Computed values

LiAgZrSe3 in P2_1/m; r2SCAN shifted to the HSE06 gap; long-wavelength index of refraction: 2.88; high-frequency dielectric constant: 8.27; refractive index n (λ = 589 nm): 3.46; long-wavelength birefringence: 0.297; optical anisotropy Δn (589 nm): 0.828; absorption threshold for vertical transitions at α = 1 μm⁻¹: 1.81 eV
zircon thorium orthogermanate; r2SCAN shifted to the HSE06 gap; long-wavelength index of refraction: 1.86; high-frequency dielectric constant: 3.47; refractive index n (λ = 589 nm): 1.89; long-wavelength birefringence: 0.059; optical anisotropy Δn (589 nm): 0.061; Abbe value: 50; vs experiment: refractive index = 1.954 (at 589 nm, along c, polarizing microscope)
Ce3N4 in R-3m; r2SCAN shifted to the HSE06 gap; long-wavelength index of refraction: 3.16; high-frequency dielectric constant: 10.0; refractive index n (λ = 589 nm): 3.77; long-wavelength birefringence: 0.173; optical anisotropy Δn (589 nm): 0.144; absorption threshold for vertical transitions at α = 1 μm⁻¹: 2.29 eV
B3N3H6Cl6 in Pnma; r2SCAN+rVV10 shifted to the HSE06 gap; long-wavelength index of refraction: 1.68; high-frequency dielectric constant: 2.81; refractive index n (λ = 589 nm): 1.69; long-wavelength birefringence: 0.049; optical anisotropy Δn (589 nm): 0.051; Abbe value: 60
Eu3Ir2H12 in P-3m1; r2SCAN shifted to the HSE06 gap; long-wavelength index of refraction: 2.35; high-frequency dielectric constant: 5.53; refractive index n (λ = 589 nm): 2.79; long-wavelength birefringence: 0.040; optical anisotropy Δn (589 nm): 0.241; absorption threshold for vertical transitions at α = 1 μm⁻¹: 1.90 eV
diindium trisulfide in Pbam; r2SCAN+rVV10 shifted to the HSE06 gap; long-wavelength index of refraction: 2.53; high-frequency dielectric constant: 6.39; refractive index n (λ = 589 nm): 2.75; long-wavelength birefringence: 0.127; optical anisotropy Δn (589 nm): 0.052; absorption threshold for vertical transitions at α = 1 μm⁻¹: 2.28 eV; vs experiment: In2S3 (I41/amd): electronic permittivity = 6.5; In2S3 (γ, P-3m1): refractive index = 2.84 (300 K, Sb-doped)
RbNa2LiH4 in Cmcm; r2SCAN shifted to the HSE06 gap; long-wavelength index of refraction: 1.66; high-frequency dielectric constant: 2.74; refractive index n (λ = 589 nm): 1.70; long-wavelength birefringence: 0.012; optical anisotropy Δn (589 nm): 0.013; Abbe value: 20
K2As2P in Fmmm; r2SCAN+rVV10 shifted to the HSE06 gap; long-wavelength index of refraction: 2.75; high-frequency dielectric constant: 7.58; refractive index n (λ = 589 nm): 2.01; long-wavelength birefringence: 0.960; optical anisotropy Δn (589 nm): 0.718; absorption threshold for vertical transitions at α = 1 μm⁻¹: 1.21 eV
BaFe(CO3)2 in P-1; r2SCAN+U shifted to the HSE06 gap; long-wavelength index of refraction: 1.72; high-frequency dielectric constant: 2.98; refractive index n (λ = 589 nm): 1.75; long-wavelength birefringence: 0.188; optical anisotropy Δn (589 nm): 0.201; Abbe value: 46
silver disilicate in P2/c; r2SCAN shifted to the HSE06 gap; long-wavelength index of refraction: 2.19; high-frequency dielectric constant: 4.79; refractive index n (λ = 589 nm): 2.37; long-wavelength birefringence: 0.025; optical anisotropy Δn (589 nm): 0.092; absorption threshold for vertical transitions at α = 1 μm⁻¹: 2.15 eV
CrWF6 in R-3; r2SCAN+U shifted to the HSE06 gap; long-wavelength index of refraction: 1.68; high-frequency dielectric constant: 2.83; refractive index n (λ = 589 nm): 1.73; long-wavelength birefringence: 0.024; optical anisotropy Δn (589 nm): 0.033; absorption threshold for vertical transitions at α = 1 μm⁻¹: 3.32 eV
tetragonal Sr2ZnMoO6; r2SCAN shifted to the HSE06 gap; long-wavelength index of refraction: 2.21; high-frequency dielectric constant: 4.89; refractive index n (λ = 589 nm): 2.31; long-wavelength birefringence: 0.003; optical anisotropy Δn (589 nm): 0.009; Abbe value: 17